Measurements on SrBiO3 (P21/c) find a volume of 15.38 Å³/atom (diffraction). When SrBiO3 [R-3] is calculated with PBEsol, the mean atomic volume is 15.6 Å³/atom. When BaAlGaO4 [P6_3, no. 173] is calculated with SOGGA11, the conduction-band effective mass is 0.48 mₑ. When a (110)-oriented surface of VP (vanadium phosphide) [I4_1md, no. 109] (13.3 Å film) is calculated with LDA, the work function Φ is 4.51 eV. We ran PBEsol on a neutral O monovacancy (V_O) (4-fold site) in NaUO4 [R-3m, no. 166] (24-atom cell) and found that its mean outward relaxation of the nearest neighbours around the defect is 0.217 Å and its maximum change in position of a host atom is 0.658 Å. When RuO2 (P42/mnm) is measured, the formation enthalpy is -305 kJ/mol (tetragonal, 298 K). We ran SCAN+rVV10 on RuO2 (ruthenium(IV) oxide) [P4_2/mnm, no. 136] (remark: doubtful: it includes the strain energy of another functional's geometry) and found that its formation energy per atom is -1.29 eV per atom. We ran HISS on BaCaSn (010) [Pnma, no. 62] (7.9 Å film) and found that its ionization energy is 3.28 eV. We ran r2SCAN on Bi6Sb4SeS [C2/m] (remark: doubtful: the cell and its end members may not have kept one structure) and found that its mixing energy relative to Bi3Sb2Se and Bi3Sb2S in the Immm structure is 0.670 meV/atom. We ran r2SCAN on a neutral Ta-on-Hf antisite in Hf2TaAu [P4/mmm] (32-atom cell) and found that its mean outward relaxation of the nearest neighbours around the defect is -0.037 Å and its maximum change in position of a host atom is 0.074 Å. When Rb2PdF3Br (110) [Amm2, no. 38] (9.0 Å film) is calculated with HISS (remark: doubtful: the cells may differ in a second way, such as a distortion that only some of them made, so their differences needn't come from the stated change), the calculated energy band gap is 4.00 eV. When the (100) surface of Sr2ZnWO6 [I4/m] (11.1 Å film) is calculated with vdW-DF3-opt1, the conduction band minimum below the vacuum level is 3.14 eV. We ran r2SCAN on Hf2Zr16Zn3N3 [P1, no. 1] (close pair) and found that its near-Fermi-level density of states (DOS, window half-width ≈ 0.4 eV) is 0.755 states/eV per atom and its pair interaction energy E_int (negative values indicate attraction) is -0.054 eV. We ran PBEsol on Ge3Si2C [I-4m2, no. 119] and found that its near-Fermi-level density of states (DOS, window half-width ≈ 0.4 eV) is 0.087 states/eV per atom. We ran r2SCAN+D3(BJ) on a two-dimensional crystal of ordered PtS1.5Se0.5 [C2/m, no. 12] (2 layers) and found that its conduction-band effective mass is 0.51 mₑ. Measurements on ZnTe (F-43m) find a band gap of 2.3 eV (bulk). We ran r2SCAN+SOC on ZnTe (zinc telluride) [P4_2/mnm, no. 136] and found that its calculated energy band gap is 1.56 eV. We ran HSE06 on a sheet of NbFeS5 [P21/m] (1 layer) (remark: doubtful: the cells may be in different spin or electronic states, so their differences needn't come from the stated change) and found that its near-Fermi-level density of states (DOS, window half-width ≈ 0.2 eV) is 0.111 states/eV per atom, its spin polarization P close to the Fermi level is 25.01 % and its largest single-site spin moment (m_max) is 2.357 μB. When BiTeS (110) [C2/m, no. 12] (16.4 Å film) is calculated with r2SCAN, the work function Φ is 4.45 eV. When CsAcS2 (11-20) [R3m, no. 160] (8.8 Å film) is calculated with HISS+SOC, the calculated direct band gap is 3.611 eV. We ran r2SCAN on KAuS3 (001) [C2/c, no. 15] (3.4 Å film) and found that its surface energy γ is 0.13 J m-2. When neutral H in an interstitial position (H_i) in RbBeCl3 [C2/m, no. 12] (30-atom cell) is calculated with HSE06 (remark: doubtful), the largest single-site spin moment (m_max) is 0.774 μB. We ran MACE-MPA-0 (machine-learned potential) on a neutral Si monovacancy (V_Si) (next to 4 Ni and 6 Si) in TiNiSi4 [C2/m, no. 12] (36-atom cell, from the pure elements) and found that its energy of formation is 0.93 eV. We ran GAM on a neutral Al monovacancy (V_Al) (next to 6 Al, 4 Ir and 4 Pt) in Ir2PtNiAl4 [P4mm, no. 99] (32-atom cell, from the pure elements) and found that its energy of formation is 2.45 eV. When LiAgIn4Se6I2 [P1, no. 1] is calculated with SCAN0 (remark: doubtful: it includes the strain energy of another functional's geometry), the mixing energy relative to AgIn2Se3I and LiIn2Se3I in the Cm structure is -0.445 meV/atom. We ran HSE06 on the neutral Ta self-interstitial (Ta_i) in TaAl [P6_3/mmc, no. 194] (36-atom cell) and found that its near-Fermi-level density of states (DOS, window half-width ≈ 0.4 eV) is 0.326 states/eV per atom. When a substitutional Se impurity at the S site (Se_S) in AgCu2TiS4 [I-42m, no. 121] (1 in 16) is calculated with PET-OMat-S (machine-learned potential), the energy of substitution is 0.24 eV. We ran r2SCAN on Co3NiCu3 (010) [Imm2, no. 44] (8.7 Å film) and found that its near-Fermi-level density of states (DOS, window half-width ≈ 0.2 eV) is 0.637 states/eV per atom, its spin polarization P close to the Fermi level is -58.04 % and its largest single-site spin moment (m_max) is 2.099 μB. When Mn2Fe2Co3 (001) [I4/mmm, no. 139] (9.9 Å film) is calculated with PBEsol+DMFT, the calculated energy band gap is 0.00 eV. We ran r2SCAN on ordered IrAsTe0.25Se0.75 [R3, no. 146] and found that its conduction-band effective mass is 0.99 mₑ. We ran r2SCAN on CaLa5Au6 (100) [Immm, no. 71] (7.9 Å film) and found that its average nearest-neighbor distance ⟨d_NN⟩ is 3.121 Å, its z_max − z_min of the slab's atomic positions is 5.464 Å and its shortest interatomic distance is 3.064 Å. We ran HSE06 on Se substituting for Ge in β-Ge3N4 [P63/m] (1 in 18) and found that its calculated maximum bandgap in the neighbourhood of the Fermi energy is 2.278 eV and its calculated occupied-unoccupied gap is 2.278 eV. We ran HSE06 on Sc2SbS (11-20) [R-3m, no. 166] (9.5 Å film) and found that its calculated energy band gap is 0.00 eV. We ran r2SCAN on a neutral Zr monovacancy (v_Zr) in ZrVMn4 [F-43m, no. 216] (24-atom cell, from the pure elements) (remark: doubtful: it includes the strain energy of another functional's geometry) and found that its energy of formation is 3.81 eV. We ran r2SCAN on Ir substituting for Ni in wolframite-type NiMoO4 [P2/c] (1 in 4) (remark: not the ground state) and found that its lattice parameter a is 4.553 Å, its unit-cell parameter b is 5.661 Å, its lattice constant c is 4.919 Å, its average distance from the dopant site to its 6 nearest neighbors is 2.018 Å and its atomic volume change ΔΩ/Ω_0 is 0.738 %.